At the GGA-PBEsol level, K2NaNbSe4 (I-42m) shows a CBM effective mass of 0.80 m₀.
At the PET-OMat-S (machine-learned potential) level, a (010) slab of ZnCd4S4Te (Imm2, #44) (8.3 Å thick film) shows a surface energy per unit area of 0.27 J m-2.
According to GGA-PBEsol, InCdRbI6 (P312, #149) has a mean high-frequency relative permittivity of 4.090 and a static refractive index n(0) averaged over directions of 2.022.
In the lab, MgO2 (Pa-3) shows an optical gap of 4.41 eV (nanostructure, UV-Vis absorption). At the HSE06 level, a Pd dopant on a Mg site (PdMg) in pyrite-type MgO2 (substituted fraction x = 1/16) shows a calculated maximum gap around the Fermi energy of 3.385 eV, a calculated energy gap between occupied and unoccupied states of 3.385 eV, a total spin magnetic moment of the cell of 2 μB and a largest local magnetic moment (spin contribution) of 1.378 μB.
At the rMS-RPBEl level, AlW2Ti2C3 (P6_3mc, #186) shows a DOS within ~0.4 eV of E_F of 0.282 states/eV per atom.
According to EAM (force field), ZrTa7Co2Ni2 (Cmm2) has a G_VRH of 52.67 GPa, a Hill Young's modulus E_H of 142.7 GPa, a frequency of the highest optical mode at Γ in the computed cell of 300.9 1/cm, an energy relative to the composition-weighted average of Ta4CoNi and Zr4CoNi in their Cmme forms of -34.56 meV atom⁻¹, a Poisson's ratio from the Hill-averaged bulk and shear moduli of 0.354 and a longitudinal sound velocity v_l (polycrystalline) of 4.100 km s⁻¹.
At the rVV10 level, Ta2PtTe6 (C2/m, #12) shows a formation energy of -0.25 eV/atom.
At the r²SCAN level, a (100) slab of Ni7Si3 (C2/m, #12) (6.0 Å thick film) shows a surface energy per unit area of 2.12 J m-2.
According to GGA-PBEsol, a (100) slab of NbAs2 (C2/m, #12) (8.1 Å thick film) has a surface energy per unit area of 1.62 J m-2.
According to HSE06, a neutral missing Ge atom (VGe) (next to 1 Si and 3 Sn) in Si7Ge2Sn5 (Cm, #8) (calculated in a cell of 42 atoms) has a calculated energy gap between occupied and unoccupied states of 0.000 eV.
At the HSE06 level, Sb4CuNiC2S4 (Cm, #8) shows a formation energy of 0.46 eV/atom.
At the GGA-PBEsol level, a neutral Mo antisite on the Ge site (MoGe) (next to 2 Ge, 1 Mo and 5 Pd) in Pd2MoGe3 (Pmc2_1, #26) (calculated in a cell of 24 atoms) shows a DOS within ~0.4 eV of E_F of 0.381 states/eV per atom.
At the HISS level, a (010) slab of Cu5Ag (Cmmm, #65) (16.4 Å thick film) (remark: doubtful: it includes the strain energy of another functional's geometry) shows a surface energy per unit area of 1.49 J m-2.
According to GGA-PBEsol, a Sb dopant on a Te site (SbTe) in a sheet of ZrHfS2Te2 (dopant: Sb, 12.5%) (remark: doubtful) has a total spin magnetic moment of the cell of 0.444 μB and a largest local magnetic moment (spin contribution) of 0.042 μB.
According to OFR2, a neutral missing Cu atom (VCu) in InCu2Mg (P6_3/mmc, #194) (32-atom supercell, elemental reference states) (remark: doubtful: it includes the strain energy of another functional's geometry) has an E_form of 0.64 eV.
At the r²SCAN level, a (001)-oriented slab of Y2O3 (roughly 13 Å in thickness, outermost Y sites occupied by Gd) shows a net magnetization of 0.70 μ_B/atom.